crystal & space group & system & method & remark & result & observed \\
\hline
Y₂ZnAl & Imm2 & - & DFT (PBEsol) & - & relative energy vs. the Fm3̄m polymorph 71.44 meV/atom; ν_VRH 0.301; longitudinal wave velocity of the polycrystalline aggregate 4.472 km s⁻¹; v_t (polycrystal) 2.386 km s⁻¹; elastic Debye temperature θ_D 282.0 K & - \\
CdHgZnSe₃ & Imm2 & - & r2SCAN meta-GGA & without LO-TO splitting & highest optical phonon frequency at Γ 202 cm-1 & - \\
ZrSeS & P2/m & - & DFT-LDA & without LO-TO splitting & highest optical phonon frequency at Γ 322 cm-1 & - \\
RhNiP & P4/nmm & - & revTPSS & - & mean atomic volume 11.7 Å³/atom & - \\
Sc3NbO & Pm-3m & - & DFT (PBEsol) & - & room-temperature resistivity 56.3 micro-ohm cm & - \\
CsRb3AuBr3 & Amm2 & - & BEEF-vdW & - & heat of formation -1.60 eV atom⁻¹ & - \\
OsGaCl₆ & R3̄m & - & PET-OMat-S (machine-learned potential) & not the ground state & heat of formation -0.85 eV atom⁻¹ & - \\
PbSnTe₂ & R3m & -1.2% [11̄00] uniaxial strain & HSE06 hybrid DFT & without LO-TO splitting & highest optical phonon frequency at Γ 141 cm-1 & unstrained Pb0.5Sn0.5Te (alloy, cubic rocksalt, Fm-3m): highest zone-centre phonon 29.04 cm⁻¹ (5 K, inelastic neutron scattering) \\